Calculated properties

Formula  Symmetry  Case  Functional  Remark  Result  experiment
CdHgSeTe  P3m1  -  PET-MAD-S 1.6 (machine-learned potential)  without LO-TO splitting  highest phonon wavenumber at q = 0 (without LO–TO splitting) 171 cm-1  -
TiVO$_4$  Pc  -  PBE  doubtful: it includes the strain energy of another functional's geometry  E$_{form}$ -2.61 eV atom⁻¹  -
rock-salt LaS  Fm-3m  -  PW91  -  volume per atom 25.8 A^3/atom  volume 24.24 Å³/atom (diffraction)
Sr2ZrSnO6  I4/m  -  r2SCAN  doubtful: it includes the strain energy of another functional's geometry  E$_{form}$ -3.09 eV atom⁻¹  -
Na$_2$CdSnS$_4$  I$\bar{4}$2m  -  PBEsol  -  volume per atom 21.7 A^3/atom  -
Na3Cr3GeO8  P2/m  -  PW91  -  net magnetization 0.20 μB per atom  -
TiNi2Ag  Fm-3m  -  PBE  -  DOS within ~0.2 eV of E$_F$ 0.954 states/eV per atom; Fermi-surface average of v$_F$ 3.387 10⁵ m/s  -
SrCuMnAs$_2$  I$\bar{4}$m2  -  optB88-vdW  -  net magnetization 0.77 μB per atom  -
Mg$_3$Zn$_3$S$_5$Se  P3m1  under uniaxial strain of -0.75% in the [11$\bar{2}$0] direction  r2SCAN  -  strain averaged over the two transverse directions 0.229 %  -
tetragonal WO$_3$  P4/ncc  -  PBE  -  a 5.341 angstrom; unit cell dimension c 7.969 angstrom; density 6.775 g/cm3; mean nearest-neighbor separation 1.842 angstrom  a = 5.288, c = 7.863 Å (diffraction); WO3 (P21/c): density 7.16 g/cm³
BiSb3S3Te3  R3m  -3% uniaxial strain along [100], other dimensions held  PBE+D3(BJ)  -  computed smallest direct gap 0.301 eV  -
Cd$_2$NF  R$\bar{3}$m  under uniaxial strain of +1% in the [0001] direction  PBEsol  -  computed band-gap energy 0.00 eV  unstrained Cd2NF (alloy, Fm-3m): optical gap 2.48 eV (298 K, UV-vis diffuse reflectance)
AgAuTe  Cmcm  -  optB88-vdW  doubtful: it relaxed to a cell whose proportions differ from the given one's by over 8%  bulk modulus 41 GPa  -
L10 NiFe  P4/mmm  under uniaxial strain of +1.5% in the [001] direction  EAM (force field)  -  softest optical mode frequency at q = 0 (negative if unstable) 358.3 cm-1  -
fcc Ir  -  -  SCAN  -  DOS within ~0.2 eV of E$_F$ 0.765 states/eV per atom; Fermi-surface average of v$_F$ 8.773 10⁵ m/s  -
L12 Ni$_3$Fe  -  +1% biaxial strain parallel to (001)  PBE  -  volume per atom 11.2 A^3/atom  unstrained Ni3Fe (Pm-3m): volume 11.14 Å³/atom (diffraction)